Computed values

| Formula | Symmetry | Theory | Remark | Result | measured |
|---|---|---|---|---|---|
| BiGeTe$_3$ | P-31m | hybrid DFT (HSE06) | - | calculated smallest direct band-gap energy E$_g$,dir 0.77 eV; calculated band gap with SOC 0.10 eV | - |
| LiVO$_3$ | R-3 | hybrid DFT (HSE06) | - | calculated smallest direct band-gap energy E$_g$,dir 4.10 eV | LiVO3 (C2/c): band gap 3.1 eV (powder, 295 K, diffuse reflectance) |
| aluminate sodalite Sr$_4$Al$_6$O$_{12}$Se | - | hybrid DFT (HSE06) | - | calculated smallest direct band-gap energy E$_g$,dir 4.13 eV; ρ 3.22 g/cm^3; E$_{hull}$ (compound itself excluded from the hull) -12 meV atom⁻¹ | - |
| delafossite AgFeO$_2$ | R-3m | r2SCANh | - | calculated smallest direct band-gap energy E$_g$,dir 2.07 eV; ρ 6.58 g/cm^3; E$_{hull}$ (compound itself excluded from the hull) -16 meV atom⁻¹ | optical gap 1.82 eV (3-layer polytype, powder, diffuse reflectance), density 6.39 g/cm³ (delafossite, single crystal, Berman balance in toluene) |
| Zn2Sn2As3P | C2 | hybrid DFT (HSE06) | - | calculated smallest direct band-gap energy E$_g$,dir 0.97 eV; calculated band gap with SOC 0.88 eV | - |
| CuAlTeSe | Cc | HSE06+D3 | - | calculated smallest direct band-gap energy E$_g$,dir 2.41 eV; calculated band gap with SOC 2.30 eV; ρ 5.25 g/cm^3; E$_{hull}$ (compound itself excluded from the hull) 16 meV atom⁻¹ | - |
| NdBiAl$_2$O$_6$ | Imm2 | hybrid DFT (HSE06) | 4f levels left out | calculated smallest direct band-gap energy E$_g$,dir 4.64 eV; calculated band gap with SOC 3.73 eV | - |
| Tl$_2$GeS$_3$ | P-1 | hybrid DFT (HSE06) | - | calculated smallest direct band-gap energy E$_g$,dir 2.65 eV | - |
| monoclinic HfO$_2$ | P2$_1$/c | hybrid DFT (HSE06) | - | calculated smallest direct band-gap energy E$_g$,dir 5.79 eV | smallest direct gap 5.61 eV (monoclinic, powder, 300 K, diffuse reflectance) |
| Ba$_2$MnO$_3$ | C2/c | hybrid DFT (HSE06) | - | calculated smallest direct band-gap energy E$_g$,dir 3.28 eV | - |
| NiAs-type BaO | - | hybrid DFT (HSE06) | - | calculated smallest direct band-gap energy E$_g$,dir 3.84 eV | BaO (NaCl type, Fm-3m): smallest direct gap 3.98 eV (single crystal, 2 K, direct gap at X point) |
| MgFe$_2$PdO$_6$ | R3 | hybrid DFT (HSE06) | - | calculated smallest direct band-gap energy E$_g$,dir 2.72 eV | - |
| KZnP | P6$_3$/mmc | hybrid DFT (HSE06) | - | calculated smallest direct band-gap energy E$_g$,dir 1.67 eV | - |
| SrAg$_2$SnSe$_4$ | I222 | hybrid DFT (HSE06) | - | calculated smallest direct band-gap energy E$_g$,dir 1.02 eV; calculated band gap with SOC 0.61 eV | - |
| MgZn2BeO4 | I-42m | hybrid DFT (HSE06) | - | calculated smallest direct band-gap energy E$_g$,dir 3.97 eV; ρ 4.56 g/cm^3; E$_{hull}$ (compound itself excluded from the hull) 79 meV atom⁻¹ | - |
| EuGd2BeO5 | Pnma | hybrid DFT (HSE06) | - | calculated smallest direct band-gap energy E$_g$,dir 1.03 eV | - |